Crystal  Symmetry  Theory  Computed band gap [eV]  measured
M'-TaYO4  P2/c, no. 13  CAM-B3LYP  8.86  optical gap 5.1 eV (at an unstated temperature, from absorption and luminescence, on a powder)